Computed values

CsMg2Cd2As3 [Pmmm, no. 47], Ga_Cd, 1 out of 8 / r2SCAN / a-axis length 4.424 angstrom / b 4.580 angstrom / cell parameter along the c axis 10.82 angstrom / avg. dopant–NN distance (4 neighbors) 2.577 angstrom / change in average atomic volume -0.369 %
SrCaO4 [C2], La substituting for Ca, 1 in 9 / r2SCAN / a-axis length 7.046 angstrom / b 3.740 angstrom / cell parameter along the c axis 7.305 angstrom / avg. dopant–NN distance (8 neighbors) 2.483 angstrom / change in average atomic volume 1.529 %
BaGaAlS4 [P4/nbm, no. 125] / r2SCAN / a-axis length 7.812 angstrom / cell parameter along the c axis 5.945 angstrom / density ρ 3.316 g/cm^3 / mean nearest-neighbour distance 2.411 angstrom / mean bond length at the S site for 2-fold coordination 2.276 angstrom
SrIrSi [P213, no. 198], As_Si, 1 out of 8 / r2SCAN / a-axis length 6.487 angstrom / avg. dopant–NN distance (3 neighbors) 2.412 angstrom / change in average atomic volume 0.303 %
paratellurite (tellurium dioxide) / HSE06 / a-axis length 4.885 angstrom / cell parameter along the c axis 7.726 angstrom / density ρ 5.750 g/cm^3 / mean nearest-neighbour distance 1.870 angstrom / shortest interatomic contact 1.870 angstrom [expt.: a = 4.809, c = 7.61 Å (powder X-ray diffraction), density 5.99 g/cm³ (paratellurite, 298 K)]
pyrochlore-type indium disilicate, Mo_Si, 1 out of 8 / HSE06 / a-axis length 9.509 angstrom / avg. dopant–NN distance (6 neighbors) 1.990 angstrom / change in average atomic volume 3.110 %
SrPdF5 [C2/c, no. 15], Ir_Pd, 1 out of 4 / r2SCAN (remark: doubtful: the cells may be in different spin or electronic states, so their differences needn't come from the stated change) / a-axis length 9.561 angstrom / b 6.603 angstrom / cell parameter along the c axis 8.372 angstrom / avg. dopant–NN distance (6 neighbors) 1.974 angstrom / change in average atomic volume -0.337 %
U2PtC2 [I4/mmm] / PBEsol / a-axis length 3.481 angstrom / cell parameter along the c axis 12.38 angstrom
ZnMoO4 (zinc molybdate) [C2/m, no. 12] / HSE06 / a-axis length 10.35 angstrom / b 9.366 angstrom / cell parameter along the c axis 7.015 angstrom / interaxial angle β in the conventional cell 106.5 degrees
SrPtAs [I41md, no. 109] / r2SCAN / a-axis length 4.325 angstrom / cell parameter along the c axis 14.90 angstrom / density ρ 8.527 g/cm^3 / mean nearest-neighbour distance 2.748 angstrom / shortest interatomic contact 2.484 angstrom
La3V2N6 [I4/mmm, no. 139] / r2SCAN / a-axis length 3.902 angstrom / cell parameter along the c axis 20.00 angstrom / density ρ 6.572 g/cm^3 / mean nearest-neighbour distance 2.079 angstrom / shortest interatomic contact 1.782 angstrom [expt.: a = 3.905, c = 20.215 Å (diffraction)]
Ti2Te3 [R-3, no. 148] / r2SCAN / a-axis length 6.796 angstrom / cell parameter along the c axis 19.01 angstrom
Mo3ReSe8 [Imm2] / r²SCAN+D3(BJ) / a-axis length 3.282 angstrom / b 26.03 angstrom / cell parameter along the c axis 5.730 angstrom
Ca2MnI6, two-dimensional crystal / r2SCAN / a-axis length 7.625 angstrom / thickness excluding van der Waals radii 3.444 angstrom
chalcopyrite copper aluminum ditelluride, Hf_Cu, 1 out of 10 / r2SCAN / a-axis length 6.087 angstrom / cell parameter along the c axis 12.11 angstrom / avg. dopant–NN distance (4 neighbors) 2.798 angstrom / change in average atomic volume 2.348 %
MgPdAg4Au2 [Fmmm, no. 69] / r2SCAN (remark: doubtful: the k-mesh, or the interpolation on it, may be too coarse) / a-axis length 5.682 angstrom / b 5.683 angstrom / cell parameter along the c axis 16.84 angstrom / mean nearest-neighbour distance 2.841 angstrom
AgCu [P4mm, no. 99] / r2SCAN / a-axis length 2.865 angstrom / cell parameter along the c axis 17.52 angstrom
CaTaPd6 [P4/mmm, no. 123] / r2SCAN / a-axis length 3.999 angstrom / cell parameter along the c axis 8.044 angstrom
KClF6 [R-3, no. 148], S_Cl, 1 out of 4 / r2SCAN / a-axis length 7.285 angstrom / cell parameter along the c axis 7.199 angstrom / change in average atomic volume 0.023 %
UMoB4 [Cmmm, no. 65], Ta_U, 1 out of 4 / PBEsol / a-axis length 7.275 angstrom / b 9.278 angstrom / cell parameter along the c axis 3.538 angstrom / avg. dopant–NN distance (18 neighbors) 2.751 angstrom / change in average atomic volume -2.412 %
La2Cu9Mn3P7 [P-6, no. 174], Te_P (next to 3 Cu and 6 Mn), 1 out of 14 / r2SCAN (remark: not the ground state) / a-axis length 9.704 angstrom / cell parameter along the c axis 3.928 angstrom / avg. dopant–NN distance (9 neighbors) 2.802 angstrom / change in average atomic volume 2.564 %
Ti3Nb3Ir2 [Pmm2, no. 25] / r2SCAN / a-axis length 5.075 angstrom / b 5.088 angstrom / cell parameter along the c axis 5.049 angstrom
LaRhBN [P4/nmm], Y substituting for La, 1 in 8 / PBEsol / a-axis length 3.819 angstrom / cell parameter along the c axis 7.436 angstrom / avg. dopant–NN distance (13 neighbors) 2.871 angstrom / change in average atomic volume -1.173 %
2H-copper aluminum oxide [P63/mmc, no. 194], Sb_Cu, 1 out of 8 / r2SCAN / a-axis length 2.838 angstrom / cell parameter along the c axis 11.61 angstrom / avg. dopant–NN distance (2 neighbors) 2.113 angstrom / change in average atomic volume 2.260 %